Computed values

HSE06 gives SrMgAg2 (R-3m, #166) a cell volume per atom of 26.9 Å³ per atom.
r2SCAN gives Sc4BiSb3Se4 (I4mm, #107) a cell volume per atom of 24.7 Å³ per atom.
r2SCAN gives Ta5Cr (C2/m) (-2% uniaxial strain along [001]) a cell volume per atom of 16.9 Å³ per atom.
PET-OMat-S (machine-learned potential) gives Mg4ZnS3Se2 (R3m, #160) (+1% biaxial strain in the (0001) plane) a cell volume per atom of 24.3 Å³ per atom.
r2SCAN+rVV10 gives Cs3Bi3Te2SSe3 (Cm, #8) a cell volume per atom of 35.2 Å³ per atom.
BEEF-vdW gives Ti3NbPd2 (P4/mmm) a cell volume per atom of 16.5 Å³ per atom.
PBEsol gives Y2Ag2Se3S (Cm, #8) (at 2 GPa) a cell volume per atom of 23.1 Å³ per atom.
r2SCAN+rVV10 predicts that Tl2NaRhF6 (Fm-3m, #225) has a cell volume per atom of 14.9 Å³ per atom. Measurements on it find a volume of 15.49 Å³/atom (diffraction).
r2SCAN+D3(BJ) predicts that Sc2ZnSiO6 (R3) has a cell volume per atom of 10.1 Å³ per atom.
PET-MAD-S 1.6 (machine-learned potential) predicts that Sr2PbS3 (P-3m1, #164) has a cell volume per atom of 27.4 Å³ per atom.
r2SCAN+SOC predicts that CaAlSi (I4_1md, #109) has a cell volume per atom of 22.0 Å³ per atom.
LDA predicts that SrAl2Te4 (P4/nbm, #125) (-1% biaxial strain in the (110) plane) has a cell volume per atom of 30.3 Å³ per atom.
HSE06 predicts that CdHgSeS (Cc) has a cell volume per atom of 27.4 Å³ per atom.
PBEsol gives Ti2W (I4/mmm, #139) a cell volume per atom of 16.1 Å³ per atom.
r2SCAN gives CdTl4P4S (R3m, #160) a cell volume per atom of 27.3 Å³ per atom.
SevenNet-l3i5 (machine-learned potential) predicts that Ba2CuZn (R3m, #160) (at 1.5 GPa) has a cell volume per atom of 36.1 Å³ per atom.
r2SCAN gives Na4ZnAs2 (R-3m) (-0.8% biaxial strain in the (0001) plane) a cell volume per atom of 26.4 Å³ per atom.
r2SCAN predicts that Sn2Ge4Se2TeS3 (Cm) (remark: doubtful: it relaxed to a cell whose proportions differ from the given one's by over 8%) has a cell volume per atom of 24.9 Å³ per atom.
PBEsol gives Ca2SrSn2O7 (I4/mmm, #139) a cell volume per atom of 13.5 Å³ per atom.
r2SCAN gives LiCo2Si (Fm-3m, #225) a cell volume per atom of 9.9 Å³ per atom.
rigid-ion Morse (force field) gives MgZn2O3 (I-4m2, #119) (at 4 GPa) a cell volume per atom of 11.5 Å³ per atom.
PBEsol+D3(BJ) predicts that Bi2SeTe2 (C2/m, #12) has a cell volume per atom of 30.1 Å³ per atom.
HISS predicts that monoclinic ZnWO4 has a cell volume per atom of 10.9 Å³ per atom. Experiment gives it a volume of 11.07 Å³/atom (293 K, diffraction).
LDA gives In4PN2Sb (Pm, #6) a cell volume per atom of 20.8 Å³ per atom.